When neutral Va_Rh in vanadium rhodium antimonide (VRhSb) (F-43m) (simulation box of 24 atoms) is calculated with DFT (r2SCAN), the density of states N(E) averaged over approximately EF ± 0.4 eV is 0.494 states/eV per atom, the DOS spin polarization near EF is 54.00 %, the net magnetic moment of the simulation cell (spin only) is 9 Bohr magnetons and the max. atomic spin moment ms is 2.377 Bohr magnetons. When Si substituting for Ge in K2Cu2GeS4 (P2/c) (1 in 4) is calculated with DFT (r2SCAN), the energy of substitution is -1.09 eV. We ran DFT (r2SCAN) on strontium zirconium oxide (Sr₆ZrO₈) (Fm-3m) and found that its cell volume per atom is 17.5 Å3/atom. We ran DFT (PBEsol) on CaMgW2O8 (I-4) (remark: doubtful) and found that its directionally averaged hole effective mass (harmonic mean) is 1.923 m₀. We ran PBE0+SOC on Y substituting for Sb in SnSb2Te4 (R-3m) (25% Y) and found that its calculated largest energy gap near the Fermi level is 0.466 eV and its calculated HOMO-LUMO energy gap ΔEHL is 0.466 eV. We ran DFT (r2SCAN) on Hg_Cu in stannite Cu₂CdSnS₄ (1 out of 8) and found that its cell parameter a is 5.645 Å, its c lattice constant is 11.01 Å, its average distance from the dopant site to its 4 nearest neighbors is 2.563 Å and its volumetric strain based on volume per atom is 3.450 %. When Zr_Hf in HfRuPdGa intermetallic (I-4m2) (1 out of 8) is calculated with DFT (r2SCAN), the density of states N(E) averaged over approximately EF ± 0.4 eV is 0.293 states/eV per atom. We ran hybrid DFT (HSE06) on neutral Va_Ir in IrRh₆Zn intermetallic (P4/mmm) (simulation box of 32 atoms) and found that its density of states N(E) averaged over approximately EF ± 0.4 eV is 0.748 states/eV per atom. We ran DFT (r2SCAN) on the (100) surface plane of CoNi₄Al₅ intermetallic (C2/m) (t_film = 11.7 Å) and found that its work function φ is 4.36 eV. We ran r2SCAN-L on Ga_Pd (site 2 of 2) in Pd₂Al intermetallic (Pnma) (1 out of 16) and found that its density of states N(E) averaged over approximately EF ± 0.4 eV is 0.281 states/eV per atom. When hafnium tungsten oxide (HfW₄O₁₂) (I4/mmm) is calculated with hybrid DFT (HSE06), the density of states N(E) averaged over approximately EF ± 0.4 eV is 0.231 states/eV per atom. We ran Stillinger-Weber (force field) on Zn₂Cd₂STe₃ (Cmm2) and found that its arithmetic mean of the Voigt and Reuss shear moduli is 24.36 GPa, its Hill Young's modulus EH is 63.97 GPa, its frequency of the highest optical mode at Γ in the computed cell is 399.0 cm-1, its alloy formation enthalpy from the P-43m parent compounds Cd₄STe₃ and Zn₄STe₃ is 11.48 meV per atom, its νH is 0.313 and its aggregate compressional wave velocity VP is 4.005 km s⁻¹. We ran rVV10 on Ba substituting for Zr in 1T-ZrTe2 (P-3m1) (1 in 9) and found that its energy of substitution is 0.90 eV. When S_O (5-fold site) in orthorhombic perovskite KNbO₃ (S doping level: 8.33%) is calculated with DFT (r2SCAN) (remark: doubtful: the cells may differ in a second way, such as a distortion that only some of them made, so their differences needn't come from the stated change), the cell parameter a is 4.513 Å, the b-axis lattice constant is 5.605 Å, the c lattice constant is 5.610 Å, the average distance from the dopant site to its 2 nearest neighbors is 2.461 Å and the volumetric strain based on volume per atom is 9.032 %. We ran MACE-MPA-0+D3(BJ) (machine-learned potential) on lithium tin sulfide (Li₂SnS₃) (Cmc2₁) and found that its cell volume per atom is 21.3 Å3/atom. Measurements on Li2SnS3 (C2/c) find a volume of 18.06 Å³/atom (296 K, diffraction). We ran PBEsol+DMFT on cadmium manganese mercury telluride (Cd₂MnHgTe₄) (Pmm2) and found that its maximum long-time d-shell magnetic moment in the paramagnetic phase is 4.812 Bohr magnetons and its maximum equal-time d-shell moment is 4.833 Bohr magnetons.